DFT results

- scandium indium gallium nitride (Sc$_2$In$_3$GaN$_6$) (Cm): PET-MAD-S 1.6 (machine-learned potential) volume per atom 11.6 A^3/atom
- zirconium titanium selenide (ZrTiSe$_4$) (P2/m), under biaxial strain of -2.4% in the (100) plane: r2SCAN+D3(BJ) volume per atom 22.8 A^3/atom; vs experiment: unstrained ZrTiSe4 (P2/m): volume 23.13 Å³/atom (diffraction)